| crystal | space group | theory | remark | result | experimental value |
|---|---|---|---|---|---|
| CaLaIn4 | Imm2 | DFT (r2SCAN) | - | cell length a 4.811 Å; b lattice parameter 7.657 Å; length of lattice vector c 9.096 Å; theoretical density 6.326 g/cc; ⟨dNN⟩ 3.085 Å | - |
| LiMoOsIn | F-43m | hybrid DFT (HSE06) | - | mean atomic volume 15.0 A^3/atom | - |
| MgHg2Zn2Te5 | I-4m2 | DD-r²SCANH | - | calculated minimum direct band gap 1.244 eV | - |
| NaScSeTe | R3m | vdW-DF-C09 | without LO-TO splitting | highest optical phonon frequency at Γ 263 1/cm | - |
| LaNi2PO | Cmcm | DFT (PBEsol) | without LO-TO splitting | highest optical phonon frequency at Γ 387 1/cm | - |
| In3AlP4 | I-42m | DFT-LDA | - | calculated minimum direct band gap 1.187 eV | In3AlP4 (alloy, P63mc): band gap 2.05 eV (nanostructure, 300 K, cathodoluminescence) |
| LaYGaSi | Amm2 | hybrid DFT (HSE06) | - | bulk modulus B0 70 GPa | - |
| NbCu | P4/mmm | DFT (PBEsol) | - | bulk modulus B0 182 GPa | - |